At the PBEsol level, cubic BaF2 [#225] (-3% (111) biaxial strain) shows a cell volume per atom of 19 Å^3/atom. As measured, unstrained BaF2 (Fm-3m) has a volume of 19.86 Å³/atom (diffraction).
According to PBEsol, Si3Sn5 [#215] has a cell volume per atom of 29 Å^3/atom.
According to PBEsol, CsCl-type RuTi has a cell volume per atom of 14 Å^3/atom. When it is measured, the volume is 14.42 Å³/atom (diffraction).
At the PET-OMAD-S (machine-learned potential) level, B2GaP3 [#156] shows a cell volume per atom of 14 Å^3/atom.
According to r2SCAN, bcc Li (-4.5% (001) biaxial strain) has a cell volume per atom of 21 Å^3/atom. In experiments on unstrained Li (Im-3m), the volume is 21.61 Å³/atom (293 K, diffraction).
According to LDA, NbAl [P-3m1] has a cell volume per atom of 17 Å^3/atom.
According to PBE, N2SZr2 [#164] has a cell volume per atom of 15 Å^3/atom. Experimentally, it has a volume of 14.43 Å³/atom (diffraction).
According to PBEsol, LuAg2 [I4/mmm] has a cell volume per atom of 20 Å^3/atom.
At the PBE level, hcp Hf [P63/mmc] (at 4.5 GPa) shows a cell volume per atom of 22 Å^3/atom. As measured, Hf (P63/mmc) at ambient pressure has a volume of 22.35 Å³/atom (diffraction).
According to PBEsol, ScS [P63/mmc] has a cell volume per atom of 17 Å^3/atom. Experimentally, ScS (Fm-3m) has a volume of 17.23 Å³/atom (diffraction).
At the r2SCAN level, CaCuN [#194] shows a cell volume per atom of 13 Å^3/atom.
At the PBEsol level, C2Ca-I (pressure: 20 GPa) shows a cell volume per atom of 12 Å^3/atom. Experiment gives C2Ca (P-1) at ambient pressure a volume of 16.32 Å³/atom (diffraction).